First-principles data

r²SCAN+rVV10 run on W2Ir3B5 (Imm2) finished: formation energy = -0.4 eV/atom
r²SCAN run on TiW7C (P4/mmm) finished: formation energy = -0.1 eV/atom
optB88-vdW run on Al2TeSe2 (Cmc21) finished: formation energy = -0.7 eV/atom
r²SCAN run on Sc4RuIr3 (Im-3m) finished: formation energy = -1.0 eV/atom
r²SCAN+rVV10 run on AgInTeSe (I2_12_12_1) finished: formation energy = -0.4 eV/atom
r²SCAN run on PaTcGe (Pnma) finished: formation energy = -0.6 eV/atom
r²SCAN run on ordered Mg0.25Cd0.25Zn0.5As (P2_1) finished: formation energy = -0.3 eV/atom
HSE06 run on Ta2Ir2GaAs (I-42d) finished: formation energy = -0.8 eV/atom
HSE06 run on Mg2GeTa2O9 (R3c) finished: formation energy = -2.6 eV/atom
r²SCAN+D4 run on C4H4BBr (P21212) finished: formation energy = 0.1 eV/atom
r²SCAN run on LaZn2 (P6/mmm) finished: formation energy = -0.4 eV/atom; vs expt.: LaZn2 (Imma): formation enthalpy -101.1 kJ/mol (powder, 298 K, solution calorimetry in liquid tin)
HSE06 run on Cd2ZnGa3As3S3 (Pmm2) finished: formation energy = -0.6 eV/atom
r²SCAN+rVV10 run on TaO2 (C2/m) finished: formation energy = -2.9 eV/atom
r²SCAN+rVV10 run on Na3TlF6 (R3) finished: formation energy = -2.7 eV/atom
r²SCAN run on ordered Hf0.5Zr0.5CoSb (P-4m2) finished: formation energy = -0.7 eV/atom
HSE06 run on LaBiO2S (Cmcm) finished: formation energy = -2.1 eV/atom
r²SCAN run on Zr5RuSb3 (P6_3/mcm) finished: formation energy = -0.7 eV/atom
rev-vdW-DF2 run on InS2 (R3m) finished: formation energy = -0.2 eV/atom
PBEsol run on NbW4Ge2Si8 (I4/mmm) finished: formation energy = -0.4 eV/atom
r²SCAN run on Lu3MgCu4Sn4 (P-43m) finished: formation energy = -0.5 eV/atom
r²SCAN run on magnesium antimonide (C2/m) finished: formation energy = -0.5 eV/atom; vs expt.: Mg3Sb2 (P-3m1): formation enthalpy -68.1 kcal/mol, or -0.591 eV/atom
r²SCAN run on Ho6RuO12 (R-3) finished: formation energy = -3.3 eV/atom
r²SCAN run on CuZnS2 (I-42d) finished: formation energy = -0.6 eV/atom
r²SCAN run on V8C7 (Fm-3m) finished: formation energy = -0.6 eV/atom